Task: estimate the HSE result for C (Fd-3m) (+1.5% shear strain between [110] and [001]).
Answer: theoretical smallest direct gap 6.782 eV
Experiment gives unstrained C (diamond, Fd-3m) a smallest direct gap of 7.4 eV (300 K).

Task: estimate the r²SCAN-L result for ordered Ge0.8Si0.2 (C2/m).
Answer: theoretical smallest direct gap 0.820 eV
Experiment gives Ge0.8Si0.2 (hexagonal (lonsdaleite, 2H) random alloy, P63/mmc) a band gap of 0.57 eV (nanostructure, 4 K, photoluminescence).

Q: What does rev-vdW-DF2 give for CaB2HfO6 (R-3c)?
A: The theoretical smallest direct gap is 5.127 eV.

Q: What does PBE0 give for BaPdO3 (P6_3/mmc)?
A: The theoretical smallest direct gap is 4.172 eV.

Q: What does optB88-vdW give for ordered LiMg0.5Zn0.5N (R3m)?
A: The theoretical smallest direct gap is 1.313 eV.

Task: estimate the HSE result for Ca4H6BrCl (C2/m) (-0.75% biaxial strain in the (010) plane).
Answer: theoretical smallest direct gap 2.767 eV

Q: What does HSE give for ordered Sc0.5Al0.5N (R3m) (biaxially strained by +3% in the (0001) plane, cell otherwise fixed)?
A: The theoretical smallest direct gap is 4.255 eV.

Q: What does LDA give for magnesium carbonate (P321) (uniaxial strain ε = +2% along [0001])?
A: The theoretical smallest direct gap is 5.114 eV.

Task: estimate the HSE06+D3 result for BiSF (P3m1) (remark: doubtful: it relaxed to a cell whose proportions differ from the given one's by over 8%).
Answer: theoretical smallest direct gap 2.354 eV

Q: What does HSE06+D3 give for nitrogen (P4_2/mnm) (under 2 GPa pressure)?
A: The theoretical smallest direct gap is 8.942 eV.
As measured, N2 (Pa-3) has an optical gap of 8.5 eV (film, 6 K, VUV absorption).

Task: estimate the HSE06+D3(BJ) result for HfSnSe4 (P2/m) (keeping the HfTiSe4 lattice) (remark: doubtful).
Answer: theoretical smallest direct gap 0.982 eV

Q: What does DD-r²SCANH give for ordered Ga0.8Al0.2P0.8As0.2 (I-4m2)?
A: The theoretical smallest direct gap is 2.250 eV.

Q: What does vdW-DF3-opt1 give for PtSe (P4_2/mmc) (keeping the PtS lattice)?
A: The theoretical smallest direct gap is 0.655 eV.

Task: estimate the LC-ωPBE result for KLaTi2O6 (Imm2).
Answer: theoretical smallest direct gap 9.004 eV

Task: estimate the HSE result for LuMoO4Br (P-1) (uniaxial strain ε = +1.6% along [001]).
Answer: theoretical smallest direct gap 3.513 eV, energy relative to the unstrained cell 1.297 meV/atom and uniaxial stress, positive in tension 1.483 GPa

Q: What does HSE give for MgCdTe2 (R3m) (-3% uniaxial strain along [0001], other dimensions held)?
A: The theoretical smallest direct gap is 2.192 eV, the energy relative to the unstrained cell is 6.511 meV/atom and the uniaxial stress, positive in tension is -1.950 GPa.

Task: estimate the HSE result for SrCaAgBi (F-43m).
Answer: theoretical smallest direct gap 0.217 eV

Q: What does evGW0@PBEsol give for Rb2CsIrO6 (Fm-3m)?
A: The theoretical smallest direct gap is 2.333 eV and the median energy of the optical transitions is 4.506 eV.

Task: estimate the HSE result for ordered Na2AuP0.5Sb0.5 (Amm2).
Answer: theoretical smallest direct gap 0.740 eV

Q: What does HSE give for MgIn2Se4 (I-42m)?
A: The theoretical smallest direct gap is 1.994 eV.

Q: What does r²SCAN give for Ba2MgSeO6 (Fm-3m) (on the lattice of Ba2MgTeO6)?
A: The theoretical smallest direct gap is 1.103 eV.

Q: What does TASK give for As2OSeS (P1)?
A: The theoretical smallest direct gap is 1.563 eV.

Q: What does WC give for Mg3NSb (Pm-3m) (at 5 GPa)?
A: The theoretical smallest direct gap is 0.958 eV.
In experiments on Mg3NSb (Pm-3m), the smallest direct gap is 1.3 eV (film, 295 K, optical absorption onset).

Q: What does optB88-vdW give for CsInW2O8 (P-3m1) (biaxially strained by -3% in the (10-10) plane, cell otherwise fixed)?
A: The theoretical smallest direct gap is 4.713 eV.